Computed values

[PBE+D3(BJ)] Pt3Se4Te2 (space group #156): a = 3.875 angstrom, lattice constant c = 14.61 angstrom, density = 10.11 g/cm^3, average nearest-neighbor distance = 2.582 angstrom
[GGA-PBE] DyNiSi (space group Pnma): a = 6.869 angstrom, lattice constant b = 4.165 angstrom, lattice constant c = 7.128 angstrom; vs measured: a = 6.862, b = 4.157, c = 7.169 Å (X-ray powder diffraction, on the paper's own axes)
[GGA-PBEsol] PdTi2ZrSi4 (space group #6), +1.5% strain applied along the [010] axis: a = 4.943 angstrom, lattice constant b = 3.725 angstrom, lattice constant c = 6.727 angstrom, density = 5.440 g/cm^3, average nearest-neighbor distance = 2.484 angstrom, shortest bond length from Ti to its first coordination sphere = 2.515 angstrom
[r²SCAN] wurtzite-derived zinc silicon nitride, +0.5% biaxial strain parallel to (001): a = 5.263 angstrom, lattice constant b = 6.289 angstrom, lattice constant c = 5.014 angstrom, density = 4.862 g/cm^3, average nearest-neighbor distance = 1.817 angstrom, shortest bond length from Si to its first coordination sphere = 1.738 angstrom; vs measured: ZnSiN2 (Pna21): a = 5.246, b = 6.28, c = 5.022 Å (powder XRD, on the paper's own axes)
[GGA-PBEsol] ordered Cd0.5Zn0.5SnO3 (space group #146), +1.5% strain applied along the [0001] axis: a = 5.381 angstrom, lattice constant c = 14.59 angstrom, density = 6.960 g/cm^3, average nearest-neighbor distance = 2.063 angstrom, shortest bond length from Zn to its first coordination sphere = 2.054 angstrom, maximum distance from Zn to its first-shell neighbors = 2.305 angstrom
[GGA-PBEsol] LaYB6C6 (space group R3m): a = 6.133 angstrom, lattice constant c = 12.47 angstrom, density = 4.473 g/cm^3, average nearest-neighbor distance = 1.666 angstrom, shortest bond length from C to its first coordination sphere = 1.516 angstrom, maximum distance from C to its first-shell neighbors = 1.607 angstrom
[PBE+D3(BJ)] ReMoS4 (space group #160), external pressure of 4.5 GPa: a = 3.101 angstrom, lattice constant c = 34.43 angstrom, density = 7.132 g/cm^3, average nearest-neighbor distance = 2.385 angstrom, shortest bond length from S to its first coordination sphere = 2.377 angstrom, maximum distance from S to its first-shell neighbors = 2.403 angstrom
[GGA-PBE] HgSiO3 (space group C2/m), at 6 GPa: a = 14.05 angstrom, lattice constant b = 2.792 angstrom, lattice constant c = 5.923 angstrom, density = 8.078 g/cm^3, average nearest-neighbor distance = 1.821 angstrom
[r²SCAN] PbCoTh (space group #189): a = 7.499 angstrom, lattice constant c = 4.051 angstrom, density = 12.58 g/cm^3, average nearest-neighbor distance = 2.881 angstrom
[GGA-PBE] GeSiCSn (space group Cm): a = 12.78 angstrom, lattice constant b = 3.524 angstrom, lattice constant c = 7.003 angstrom, density = 4.968 g/cm^3, average nearest-neighbor distance = 2.089 angstrom, cell angle beta (conventional cell) = 101.0 deg
[PBE+D3(BJ)] SnVSe4 (space group #164), -1.5% strain applied along the [11-20] axis: a = 3.647 angstrom, lattice constant c = 11.71 angstrom, density = 6.037 g/cm^3, average nearest-neighbor distance = 2.604 angstrom, shortest bond length from Sn to its first coordination sphere = 2.673 angstrom, maximum distance from Sn to its first-shell neighbors = 2.682 angstrom
[GGA-PBE] ErFe4C (space group P6/mmm): a = 5.040 angstrom, lattice constant c = 6.757 angstrom
[GGA-PBEsol] GaLi2LaO4 (space group #12), external pressure of 10 GPa: a = 11.21 angstrom, lattice constant b = 3.140 angstrom, lattice constant c = 5.661 angstrom, density = 5.302 g/cm^3, average nearest-neighbor distance = 1.932 angstrom
[r²SCAN] AlW2Ti2C3 (space group #156), +2% strain applied along the [0001] axis: a = 3.035 angstrom, lattice constant c = 24.19 angstrom, density = 9.058 g/cm^3, average nearest-neighbor distance = 2.219 angstrom, shortest bond length from C to its first coordination sphere = 2.073 angstrom, maximum distance from C to its first-shell neighbors = 2.227 angstrom
[GGA-PBEsol] ordered Ge0.125Si0.875 (space group #8), external pressure of 2 GPa: a = 12.71 angstrom, lattice constant b = 3.836 angstrom, lattice constant c = 6.637 angstrom, density = 2.806 g/cm^3, average nearest-neighbor distance = 2.339 angstrom, shortest bond length from Si to its first coordination sphere = 2.328 angstrom
[GGA-PBEsol] ordered AlP0.5As0.5 (space group #160): a = 3.942 angstrom, lattice constant c = 19.32 angstrom, density = 3.064 g/cm^3, average nearest-neighbor distance = 2.393 angstrom, shortest bond length from As to its first coordination sphere = 2.433 angstrom, maximum distance from As to its first-shell neighbors = 2.456 angstrom